DFT results

[LDA (VWN)] monoclinic ordered GeS0.25Se0.75 in Pm, No. 6: computed E_g^dir = 0.871 eV
[HSE06] rhombohedral CdSnO3 in R-3, No. 148, cell parameters taken from MgSnO3: computed E_g^dir = 3.675 eV [experiment: unstrained CdSnO3 (ilmenite, R-3): band gap 3.07 eV]
[evGW@r2SCAN] tetragonal AlHfTaO6 in P4_2nm, No. 102: computed E_g^dir = 5.196 eV
[rev-vdW-DF2] N3Cl in Cmc21: computed E_g^dir = 2.057 eV
[HSE12s] tetragonal ordered Si0.5Ge0.5S2 in I-4, No. 82, (100) in-plane biaxial strain of -3%, no out-of-plane cell relaxation: computed E_g^dir = 3.980 eV
[DD-r2SCANH] rhombohedral BiAlO3 in R3c, No. 161, +0.5% equibiaxial strain in (11-20): computed E_g^dir = 4.855 eV
[RS-DDH] CuGaC4N4 in P-43m: computed E_g^dir = 6.309 eV
[HSE06] LuScCu2O2Se2 in P4mm, -1.5% uniaxial strain along [110]: computed E_g^dir = 2.352 eV, median photon energy of the optical transitions = 6.405 eV
[evGW0@r2SCAN] AgGaS2 in R-3m, +0.75% shear strain between [11-20] and [1-100]: computed E_g^dir = 2.540 eV [experiment: unstrained AgGaS2 (I-42d): band gap 2.7 eV (300 K, thermal gap)]
[HSE12] orthorhombic CdZn2STe2 in C222, No. 21, +1% equibiaxial strain in (001): computed E_g^dir = 1.111 eV
[TASK] SnS2 in R-3m, at 1 GPa: computed E_g^dir = 2.441 eV [experiment: SnS2 (P-3m1) at ambient pressure: smallest direct gap 2.88 eV (optical measurement)]
[HSE06] cubic ordered Cd0.25Hg0.75S in P-43m, No. 215, cell parameters taken from MgHg3S4: computed E_g^dir = 0.838 eV, hole eff. mass (directional harmonic avg.) = 0.197 m_e, VRH shear modulus G = 16.76 GPa, isotropic Young's modulus in the Voigt–Reuss–Hill (VRH) scheme = 46.48 GPa, single-crystal elastic constant C11 = 80.05 GPa, single-crystal elastic constant C12 = 62.12 GPa
[DSH] triclinic C12H10Cl2HgN2O4 in P-1, No. 2: computed E_g^dir = 5.363 eV
[revPBE0] K2PdS2 in Cmc21: computed E_g^dir = 3.502 eV, median photon energy of the optical transitions = 7.127 eV
[r2SCAN+rVV10] O1-NiO2 in P-3m1, +1.6% uniaxial strain along [1-100]: computed E_g^dir = 1.276 eV
[HSE06] monoclinic MgCd2Te3 in Cc, No. 9, uniaxial [010] strain of +1%: computed E_g^dir = 2.051 eV, hole eff. mass (directional harmonic avg.) = 0.299 m_e, E_strain = 0.386 meV/atom, stress along the uniaxial loading direction (positive for tension) = 0.392 GPa
[r2SCAN+D3(BJ)] monoclinic C6N6O3 in P2_1, No. 4, +2.25% equibiaxial strain in (001): computed E_g^dir = 3.078 eV
[DD-PBE0] rhombohedral SrLa2SnO6 in R3, No. 146, -1% equibiaxial strain in (0001): computed E_g^dir = 6.103 eV
[HSE06] Ge2H2Cl4 in P21/c: computed E_g^dir = 5.388 eV
[r²SCAN] Ge2N2O in Cmc21, -1.5% uniaxial strain along [100]: computed E_g^dir = 3.588 eV
[r²SCAN] In2Ga2AlSb5 in C2221, +1% biaxial strain in the (001) plane: computed E_g^dir = 0.314 eV
[HSE06] delafossite ScCuO2 in R-3m, No. 166, +3% equibiaxial strain in (0001): computed E_g^dir = 3.704 eV, E_strain = 15.82 meV/atom, average in-plane stress (σ_xx + σ_yy)/2 (tensile > 0) = 6.714 GPa [experiment: unstrained ScCuO2 (3-layer polytype, R-3m): optical gap 3.88 eV (powder, UV-vis absorption spectra)]
[WC+SOC] W2S2SeTe, sheet: computed E_g^dir = 1.122 eV
[HSEsol] rhombohedral KNaSr2Cl6 in R3, No. 146, uniaxial [11-20] strain of +1.5%: computed E_g^dir = 6.485 eV